Compound & Space group & System & experimental value & Functional & Remark & Result \\
\hline
SnSTe & P3m1 & neutral Te-on-S antisite (site 1 of 2), 24-atom cell, from the pure elements & - & PBE+D3(BJ) & - & formation energy 0.6 eV \\
CrB-type strontium monosilicide & Cmcm & (001) surface, slab thickness = 12.2 Å & - & GGA-PBE & - & surface energy 0.6 J/m2 \\
ordered Si1.5Ge0.5N2O & P1 & - & - & PBE+D3(BJ) & doubtful: it includes the strain energy of another functional's geometry & formation energy -1.4 eV/atom \\
Ge2Bi3SbTe8 & Pm & 2D sheet, 2 monolayers & - & rev-vdW-DF2 & doubtful & ionization energy 5.0 eV \\
ordered Ta0.25Nb0.75AsP & Cm & - & - & LDA & doubtful: it includes the strain energy of another functional's geometry & energy of mixing from NbAsP and TaAsP in the Cm structure -4.055 meV/atom \\
HfSeS & C2/m & - & - & HSE06@PBE & - & theoretical band gap 1.4 eV \\
lithium gallium ditelluride & R3m & neutral missing Te atom (next to 3 Ga and 1 Li), supercell size: 28 atoms & - & AM05 & - & density of states within about 0.4 eV of the Fermi level 0.249 states/eV per atom \\
Al4CuRu & P4/nmm & (100) surface, slab thickness = 8.3 Å & - & GGA-PBE & - & theoretical band gap 0.0 eV \\
Co3Pt2Cu3 & P-4m2 & Ir substituting for Pt (next to 4 Co and 8 Cu), 12.5% Ir & - & GGA-PBE & - & lattice constant a 3.705 Å; lattice constant c 7.354 Å; mean distance from the doped site to its 12 nearest neighbours 2.610 Å; change in volume per atom -0.211 % \\
VNbTaN3 & P3m1 & neutral vanadium on the Ta site, supercell size: 24 atoms, reference: pure elements & - & PET-OMat-S (machine-learned potential) & - & formation energy 0.0 eV \\
BiSbTe3 & P2/m & - & - & LDA & - & energy of mixing from Bi2Te3 and Sb2Te3 in the R-3m structure 2.318 meV/atom \\
NiCoFe & I4mm & - & - & SevenNet-0 (machine-learned potential) & doubtful: it relaxed to a cell whose proportions differ from the given one's by over 8% & lowest optical phonon at the zone centre (negative if imaginary) 128.5 cm⁻¹ \\
ordered SnSi1.5Ge0.5N4 & Pm & Hf dopant on a Sn site (site 1 of 2), sublattice concentration 1/4 & - & HSE06@PBE & - & theoretical widest gap near the Fermi level 3.443 eV; theoretical gap between filled and empty levels 3.443 eV \\
CdSnTe3 & R3m & - & - & GGA-PBE & - & lattice constant a 4.394 Å; lattice constant c 27.70 Å; density 6.605 g/cm³; mean distance to the nearest neighbour 3.007 Å; shortest distance between two atoms 2.920 Å \\
SnCdS3 & R3m & - & - & PBE+D3(BJ) & - & theoretical band gap 0.0 eV \\
MnB2 & P6/mmm & Ti substituting for Mn, 1 in 8 & - & GGA-PBEsol & - & density of states within about 0.4 eV of the Fermi level 0.335 states/eV per atom; spin polarisation near the Fermi level -10.78 %; net spin moment of the cell 2.674 μB; largest spin moment on one atom 2.110 μB \\
3R-moly disulfide & - & 2D sheet, 3 monolayers & - & PET-MAD-S 1.6+D3(BJ) (machine-learned potential) & - & cleavage energy 0.5 J/m2 \\
alpha-hafnium nitride bromide & - & 2D sheet, 1L nanosheet & - & optB88-vdW & - & electron affinity 4.1 eV \\
Zn2SO & P4/mmm & (110) surface, slab thickness = 4.7 Å & - & GGA-PBEsol & - & surface energy 0.0 J/m2 \\
AlCuCoW & P4mm & (110) surface, slab thickness = 5.9 Å & - & r2SCAN+rVV10 & - & net magnetic moment 0.3 μB/atom \\
SnRbCsI6 & F-43m & - & - & GGA-PBEsol & doubtful: the cell and its end members may not have kept one structure & energy of mixing from Cs2SnI6 and Rb2SnI6 in the Fm-3m structure 0.191 meV/atom \\
α-cobalt metal & P63/mmc & substitutional Fe, sublattice concentration 1/36 & - & r²SCAN & doubtful: it includes the strain energy of another functional's geometry & substitution energy 0.1 eV \\
ordered GaP0.6As0.4 & R3m & - & GaP0.6As0.4 (alloy, F-43m): band gap = 2.1 eV (300 K) & r2SCAN+D4 & - & theoretical band gap 1.3 eV \\
Cd4ZnMgO6 & Cm & - & - & HSE06@PBE & - & theoretical band gap 1.8 eV \\